Calculated properties

Compound; Symmetry; System; Theory; Atomic volume [A^3/atom]; experiment
CoGe2Hf; #129; +1.5% biaxial strain in the (110) plane; DFT-PBEsol; 15.7; -
Sb3ScSeTe5; #160; -; vdW-DF2; 35.5; -
Cd2Sn2PAs3; C2; -; SOGGA; 26.9; -
AsCaLaTe; #160; -; r²SCAN+D3(BJ); 30.6; -
As4Ga3In2P; #160; -; HSEsol; 23.9; -
SrCa3S4; P4/mmm; -1.5% uniaxial strain along [110]; DFT-PBEsol; 23.2; -
SrCaTi2O6; Imm2; -; DFT-PBEsol; 11.4; -
AgLiS; #67; -; DFT (r2SCAN); 19.0; -
C3Ta2V; #129; -; BEEF-vdW; 10.6; -
AlFeMnMo; #99; +2.4% biaxial strain in the (100) plane; MS1; 12.9; -
Cu2Ga2ScY; #164; -; DFT (LDA); 16.8; -
Hf2In2N; #166; -; AM05; 18.2; -
Ni5Ta; #65; -0.75% biaxial strain in the (001) plane; EAM (force field); 11.5; -
AlO4W; #12; -2% biaxial strain in the (001) plane; DFT (r2SCAN); 9.7; unstrained AlO4W (C2/m): volume 9.78 Å³/atom (diffraction)
MoS5Se3W3; #156; -; CHGNet 0.3.0+D3(BJ) (machine-learned potential); 18.3; -
CsLaSeTe; #160; -; DFT (r2SCAN); 40.0; -